According to SevenNet-0+D3(BJ) (machine-learned potential), Sc₂GaAlO₆ [R3] (remark: without LO-TO splitting) has a top zone-centre optical mode of 674 cm-1.

At the PET-OMAD-S (machine-learned potential) level, CdZnSe2 [P3m1] (remark: without LO-TO splitting) shows a top zone-centre optical mode of 208 cm-1.

Measurements on Si0.5Ge0.5 (diamond-type random alloy, Fd-3m) find a highest zone-centre phonon of 490 cm⁻¹ (film, 300 K, Raman scattering). According to PBEsol, zinc-blende SiGe [F-43m] (remark: without LO-TO splitting) has a top zone-centre optical mode of 406 cm-1.

At the MEAM (force field) level, NiAl2 [P-3m1] (remark: without LO-TO splitting) shows a top zone-centre optical mode of 314 cm-1.

At the LDA level, hexagonal close-packed Ir (15 GPa) (remark: without LO-TO splitting) shows a top zone-centre optical mode of 231 cm-1.

According to SevenNet-l3i5 (machine-learned potential), B2 CoFe [Pm-3m] (remark: without LO-TO splitting) has a top zone-centre optical mode of 176 cm-1.

Experimentally, unstrained In0.5Ga0.5P (alloy, F-43m) has a highest zone-centre phonon of 372 cm⁻¹ (infrared transmission). According to CHGNet 0.3.0+D3(BJ) (machine-learned potential), ordered In₀.₅Ga₀.₅P [P3m1] (shear strain of +4.5% between the [112̄0] and [11̄00] directions) (remark: without LO-TO splitting) has a top zone-centre optical mode of 312 cm-1.

At the PBEsol level, AlTaO₄ [Cmmm] (remark: without LO-TO splitting) shows a top zone-centre optical mode of 841 cm-1.

At the PET-OMAD-S+D3(BJ) (machine-learned potential) level, HfPtS2Se2 [Pm] (+6.75% shear strain between [010] and [100]) (remark: without LO-TO splitting) shows a top zone-centre optical mode of 337 cm-1.

According to SevenNet-0 (machine-learned potential), ScTi₂BiO₆ [R3] (remark: doubtful: it relaxed to a cell whose proportions differ from the given one's by over 8%; without LO-TO splitting) has a top zone-centre optical mode of 464 cm-1.

According to PBE, MnSi₂ [Fm3̄m] (remark: without LO-TO splitting) has a top zone-centre optical mode of 324 cm-1.

At the PBE level, ordered Sn₀.₅Ge₀.₅O₂ [I4̄m2] (remark: without LO-TO splitting) shows a top zone-centre optical mode of 753 cm-1.

According to PBEsol, InGaO₃ [R3c] ((0001)-plane biaxial strain: +3%) (remark: without LO-TO splitting) has a top zone-centre optical mode of 592 cm-1.

At the PBEsol level, Au2AlSn [P-6m2] (-2.25% uniaxial strain along [0001]) (remark: without LO-TO splitting) shows a top zone-centre optical mode of 202 cm-1.

At the PBE+D3(BJ) level, ScSbSe₂Te [R3m] (remark: without LO-TO splitting) shows a top zone-centre optical mode of 257 cm-1.

At the PBEsol level, WC [P6₃mc] (remark: without LO-TO splitting) shows a top zone-centre optical mode of 727 cm-1.

At the PET-OMAD-S (machine-learned potential) level, MoN [P6̄m2] (fixed NbN cell) (remark: without LO-TO splitting) shows a top zone-centre optical mode of 422 cm-1.

According to MACE-MPA-0 (machine-learned potential), InBPBi [Pmm2] (remark: doubtful: it relaxed to a cell whose proportions differ from the given one's by over 8%; without LO-TO splitting) has a top zone-centre optical mode of 524 cm-1.

At the PBE level, CrTa [Cmmm] (fixed GaTa cell) (remark: without LO-TO splitting) shows a top zone-centre optical mode of 189 cm-1.

At the PBEsol level, GeSi₅ [Imm2] (+3% uniaxial deformation along [001], cell otherwise fixed) (remark: without LO-TO splitting) shows a top zone-centre optical mode of 483 cm-1.

In the lab, CdS (F-43m) shows a highest zone-centre phonon of 246 cm⁻¹ (film, 4.1 nm, 100 K, in situ resonant Raman). At the PBEsol level, zinc-blende CdS [F4̄3m] (remark: without LO-TO splitting) shows a top zone-centre optical mode of 232 cm-1.

In the lab, InS (Pnnm) shows a highest zone-centre phonon of 317.6 cm⁻¹ (single crystal, 300 K, Raman scattering). According to PET-MAD-S 1.6+D3(BJ) (machine-learned potential), InS [P6̄m2] (remark: without LO-TO splitting) has a top zone-centre optical mode of 304 cm-1.

At the AM05 level, CsPbIF₂ [P4/mmm] (remark: without LO-TO splitting) shows a top zone-centre optical mode of 110 cm-1.

At the PBEsol level, CoRuAl₂ [P4/mmm] (+3% uniaxial strain parallel to [001]) (remark: without LO-TO splitting) shows a top zone-centre optical mode of 365 cm-1.